Simulation summary

When orthorhombic AgFrO2 (Cmcm, orthorhombic) is calculated with mTASK, the calculated band gap is 1.96 eV.
When tetragonal SnAg2MgTe4 (I-4, tetragonal) ([100] axis strained by +2.4%, remaining dimensions unchanged) is calculated with hybrid DFT (HSE06), the calculated band gap is 1.08 eV.
Experiment gives SiO2 (amorphous) a band gap of 8.9 eV (approximate). When beta-cristobalite silica (I-42d, tetragonal) is calculated with hybrid DFT (HSE06), the calculated band gap is 7.71 eV.
When GeO2 (rutile, P42/mnm) is measured, the band gap is 4.68 eV. We ran hybrid DFT (HSE06) on alpha-PbO2-type germanium dioxide (Pbcn, orthorhombic) and found that its calculated band gap is 3.98 eV.
We ran vdW-DF3-opt1 on PdNiSn4 (P4/mmm) (at 4 GPa) and found that its calculated band gap is 0.00 eV.
We ran hybrid DFT (HSE06) on monoclinic GaInB3N5 (Cm, monoclinic) and found that its calculated band gap is 3.40 eV.
When trigonal Sn2HfSr2BaO9 (P3m1, trigonal) is calculated with DD-RSH-CAM, the calculated band gap is 6.12 eV.
When rhombohedral B2PSb (R3m, rhombohedral) (biaxially strained by +4.5% in the (0001) plane, cell otherwise fixed) is calculated with DFT (r2SCAN), the calculated band gap is 0.75 eV.
When CoRh2Pd (I-4m2) is calculated with PBEsol+DMFT, the calculated band gap is 0.00 eV.
We ran DFT-PBEsol on orthorhombic In2B3P2Sb3 (Imm2, orthorhombic) (constrained to the In2B3As2Sb3 lattice) and found that its calculated band gap is 0.00 eV.
When rhombohedral Ag2LaKI6 (R3, rhombohedral) is calculated with hybrid DFT (HSE06), the calculated band gap is 2.90 eV.
We ran hybrid DFT (HSE06) on tetragonal Tl2CuAgTe4 (I-4, tetragonal) and found that its calculated band gap is 0.00 eV.
We ran OFR2 on Fe3N (P6322) and found that its calculated band gap is 0.00 eV.
As measured, ScPO4 (I41/amd) has an optical gap of 7.5 eV (powder, exciton peak in VUV luminescence excitation spectrum). When orthorhombic scandium phosphate (ScPO4) (Cmmm, orthorhombic) is calculated with vdW-DF3-opt2, the calculated band gap is 1.25 eV.
When RbIrS2 (R-3m) is calculated with r²SCAN+rVV10, the calculated band gap is 1.46 eV.
We ran WC on tetragonal Ru2NbV3 (P4/mmm, tetragonal) and found that its calculated band gap is 0.00 eV.
When LiBaAgVSe4 (I-4) is calculated with hybrid DFT (HSE06) (remark: doubtful), the calculated band gap is 0.97 eV.
When KNaLiVS4 (I-4) is calculated with DFT-PBEsol, the calculated band gap is 1.31 eV.
We ran hybrid DFT (HSE06) on Cu2WBr6 (R-3) (remark: doubtful) and found that its calculated band gap is 0.70 eV.
When orthorhombic PbSnSi2O8 (Cmm2, orthorhombic) is calculated with RS-DDH, the calculated band gap is 3.14 eV.
We ran hybrid DFT (HSE06) on tetragonal Mo5W3 (P4/mmm, tetragonal) and found that its calculated band gap is 0.00 eV.
When tetragonal RuMo5 (P4/mmm, tetragonal) (constrained to the Ta5Ru lattice) is calculated with DFT (LDA), the calculated band gap is 0.00 eV.
In the lab, unstrained In2O3 (cubic, Ia-3) shows a band gap of 2.8 eV. We ran PBE0 on In2O3 (C2/m) (on the lattice of Y2O3) and found that its calculated band gap is 2.12 eV.
When tetragonal SnCa3Se4 (P4/mmm, tetragonal) (-2.4% (001) biaxial strain) is calculated with rVV10, the calculated band gap is 0.28 eV.
We ran HISS on rhombohedral Ga7P5Sb2 (R3m, rhombohedral) and found that its calculated band gap is 0.90 eV.
We ran HISS on LiC2O2 (C2/m) (-1% biaxial strain in the (010) plane) and found that its calculated band gap is 4.11 eV.
We ran DFT (r2SCAN) on monoclinic NbLa2KO6 (C2/m, monoclinic) (+3% (010) biaxial strain) and found that its calculated band gap is 4.10 eV.
When monoclinic BiIn2SbS2 (Cm, monoclinic) (-2% [010] uniaxial strain) is calculated with DD-r²SCANH, the calculated band gap is 1.66 eV.
We ran hybrid DFT (HSE06) on monoclinic Bi3Pd2Fe2Zr4Sb (C2, monoclinic) and found that its calculated band gap is 1.04 eV.
We ran DFT-PBEsol on tetragonal CuRuMo (I4mm, tetragonal) (constrained to the TaRuCu lattice) and found that its calculated band gap is 0.00 eV.
We ran r²SCAN-L on trigonal PbSi4C4Sn (P3m1, trigonal) (constrained to the GeSi4C4Sn lattice) and found that its calculated band gap is 0.00 eV.
When hexagonal ZnCdNa2P2 (P-6m2, hexagonal) is calculated with MS2, the calculated band gap is 0.54 eV.